Calculated properties

Cd2Al3GaS8 [C2] / WC (remark: doubtful: it includes the strain energy of another functional's geometry) / alloy formation enthalpy from the I$\bar{4}$ parent compounds CdGa$_{2}$S$_{4}$ and CdAl$_{2}$S$_{4}$: 0.292 meV per atom
(10$\bar{1}$0)-oriented hexagonal Mg$_{4}$PBr$_{5}$ surface [P$\bar{6}$2m], film thickness 13.6 Å / r2SCAN+rVV10 / calculated band gap: 2.85 eV
monoclinic TiHfGeSi$_{3}$ [C2] / MACE-MPA-0 (machine-learned potential) / G$_{Hill}$: 90.64 GPa / E$_{Hill}$: 226.1 GPa
tetragonal Pt$_{3}$Ag$_{2}$Au intermetallic [P4/mmm] / GGA-PBEsol / alloy formation enthalpy from the P4/mmm parent compounds PtAu and PtAg: -22.31 meV per atom
In3PAs2 [Imm2] / PW91 / calculated band gap: 0.00 eV [expt.: In3PAs2 (alloy, F-43m): band gap 0.7 eV (0 K, transmission edge and photoluminescence)]
orthorhombic AuAg intermetallic [Pmmn], (010) facet, film thickness 12.1 Å / SevenNet-0 (machine-learned potential) / E$_{surf}$: 0.86 J/m²
(010)-oriented MnP-type PdGe surface [Pnma], film thickness 5.3 Å / optB88-vdW (remark: doubtful: it includes the strain energy of another functional's geometry) / E$_{surf}$: 1.26 J/m²
Al4GaInN6 [#8] / DFT-LDA (remark: doubtful: it includes the strain energy of another functional's geometry) / formation energy per atom: -1.29 eV atom⁻¹
trigonal tin germanide (SnGe$_{2}$) [P$\bar{3}$m1], (11$\bar{2}$0) facet, 4.3 Å film with H-terminated surfaces / PET-OMat-S (machine-learned potential) / surface energy γ relative to the bulk crystal and gas-phase H$_{2}$: 0.268 J/m²
Ta2NbC3 [P-3m1] / DFT-LDA / a: 3.118 angstrom / lattice parameter c: 7.644 angstrom / ρ$_{calc}$: 12.66 g/cc / average nearest-neighbour interatomic distance: 2.199 angstrom / separation of the closest pair of atoms: 2.193 angstrom
monoclinic Si$_{7}$Ge$_{6}$Sn [Cm] / HSE / calculated max. energy gap near E$_{F}$: 0.657 eV / calculated energy of the lowest unoccupied state relative to the highest occupied state: 0.657 eV
trigonal Mo$_{2}$SeTe$_{3}$ [P3m1], substitutional Sb impurity at the Te site (site 2 of 3), 8.33% Sb doping / rVV10 / a: 3.550 angstrom / lattice parameter c: 13.75 angstrom / doped-site bond distance d$_{avg}$, averaged over the 3 nearest neighbours: 2.820 angstrom / relative change in volume per atom: -0.692 %
monoclinic hafnium tantalum niobium carbide (Hf$_{2}$TaNbC$_{4}$) [C2/m], (010) facet, film thickness 8.1 Å / GGA-PBE / work function Φ: 3.67 eV
orthorhombic barium strontium tin oxide (BaSr$_{3}$Sn$_{4}$O$_{12}$) [Pmm2] / rigid-ion Morse (force field) / atomic volume: 13.6 Å^3/atom
(11$\bar{2}$0)-oriented trigonal Cd$_{2}$AsCl surface [P3m1], film thickness 6.6 Å / PBE+D3 / calculated band gap: 1.01 eV
(0001)-oriented β-Ge$_{3}$N$_{4}$ surface, film thickness 4.6 Å / r²SCAN / VBM depth below vacuum: 6.31 eV
wurtzite AgBr / PBE0+D3(BJ) / calculated direct band gap: 3.068 eV [expt.: AgBr (phase not stated): smallest direct gap 4.44 eV (4.2 K, exciton peak plus binding energy, optical absorption)]
(110)-oriented c-Si surface, 15.5 Å film with H-terminated surfaces / GGA-PBEsol / electron affinity: 3.84 eV
(100)-oriented matlockite-type BaFI surface [P4/nmm], film thickness 4.6 Å / GGA-PBE / electron affinity: 1.60 eV
(010)-oriented orthorhombic PdSeS surface [Pca2$_{1}$], film thickness 11.4 Å / HSE (remark: doubtful: the step to a band edge, which was taken from another method's bands, may not hold here) / calculated direct band gap: 0.328 eV [expt.: bulk PdSeS (alloy, Pbca): band gap 0.65 eV]
tetragonal TiHfPbSrO$_{6}$ [I$\bar{4}$] / GGA-PBE / atomic volume: 13.1 Å^3/atom
NbWMo2S8 [P-6m2] / GFN1-xTB (tight binding) / bulk modulus: 56 GPa
thenardite (Na$_{2}$SO$_{4}$), (010) facet, film thickness 7.1 Å / MACE-MPA-0 (machine-learned potential) / E$_{surf}$: 0.50 J/m²
InGaZnO4 [R3m], Sb substituting for Zn, 1 in 4 / MACE-MPA-0 (machine-learned potential) / energy of substitution: 2.10 eV